DFT-r2SCAN gives MgCoP in Pnma, no. 62 an average volume per atom of 13.0 Å3/atom. DFT-r2SCAN predicts that Mn3Ni9Cd8In in Pm, no. 6 has an average volume per atom of 16.6 Å3/atom. DFT-HSE06 gives KCuHfS3 in Cmcm, no. 63 an average volume per atom of 21.6 Å3/atom. r2SCAN+rVV10 predicts that MgGaIO6 in P42nm, no. 102 has an average volume per atom of 10.4 Å3/atom. r2SCAN+rVV10 predicts that CuZr16Br31 in R3m, no. 160 has an average volume per atom of 24.7 Å3/atom. DFT-r2SCAN gives HgMnTeO6 in P312, no. 149 an average volume per atom of 12.3 Å3/atom. DFT-r2SCAN predicts that YPtAu2 in Pmmn, no. 59 has an average volume per atom of 18.9 Å3/atom. DFT-r2SCAN gives V4Ni12Cu3Zn in P21/m an average volume per atom of 11.1 Å3/atom. DFT-r2SCAN gives ScVC2 in R-3m, no. 166 an average volume per atom of 10.4 Å3/atom. HSEsol predicts that Al3TeSeS in P-1, no. 2 has an average volume per atom of 26.7 Å3/atom. r2SCAN+rVV10 gives LiMoSe2 in P-1 an average volume per atom of 17.6 Å3/atom. DFT-r2SCAN gives NiPb3 in Pnma, no. 62 an average volume per atom of 25.7 Å3/atom. DFT-HSE06 gives Zr25O30SeS19 in C2, no. 5 an average volume per atom of 13.2 Å3/atom. r2SCAN+rVV10 predicts that AlAsO4 in R-3, no. 148 has an average volume per atom of 11.1 Å3/atom. Measurements on AlAsO4 (P3121) find a volume of 13.61 Å³/atom (173 K, diffraction). DFT-HSE06 predicts that CdPtO3 in R-3 has an average volume per atom of 12.4 Å3/atom. DFT-PBEsol gives Mo4Pd3Au in P4mm an average volume per atom of 15.1 Å3/atom. DFT-r2SCAN gives InRhO4 in P21/c, no. 14 an average volume per atom of 11.7 Å3/atom. DFT-r2SCAN predicts that Ag2Si2O5 in Ccc2, no. 37 has an average volume per atom of 14.5 Å3/atom. DFT-r2SCAN predicts that Zr2N in P42/mnm has an average volume per atom of 16.1 Å3/atom. HSEsol gives Zn30OTe24S5 in Cm an average volume per atom of 25.6 Å3/atom. r2SCAN+rVV10 predicts that La27As26I in Pm-3m, no. 221 has an average volume per atom of 26.0 Å3/atom. DFT-r2SCAN gives Ti2MnFe in Fm-3m, no. 225 (no spin) an average volume per atom of 12.8 Å3/atom. r2SCAN+U+rVV10 gives CsMoTcO7 in Pmn21, no. 31 an average volume per atom of 15.6 Å3/atom. DFT-r2SCAN gives Co4Ni5Ge in Cmmm, no. 65 an average volume per atom of 10.8 Å3/atom. HSE06+D3 gives CuSO3F in Pbca, no. 61 an average volume per atom of 14.5 Å3/atom. DFT-r2SCAN gives Ti3Pt4C2 in R-3m an average volume per atom of 13.3 Å3/atom. DFT-r2SCAN predicts that La2PtGe in P21/m, no. 11 has an average volume per atom of 26.8 Å3/atom. DFT-r2SCAN gives Hf6Cd4Tl2N3 in P3m1, no. 156 an average volume per atom of 18.1 Å3/atom. DFT-r2SCAN gives Ca12Gd5ZrTiTa5O36 in P-1 an average volume per atom of 13.1 Å3/atom. r2SCAN+rVV10 predicts that ilmenite-type NiMnO3 has an average volume per atom of 9.2 Å3/atom. DFT-r2SCAN predicts that FeCo3Si4 in R3, no. 146 has an average volume per atom of 10.7 Å3/atom. DFT-PBEsol gives AcSc7In8F48 in R-3, no. 148 an average volume per atom of 16.6 Å3/atom.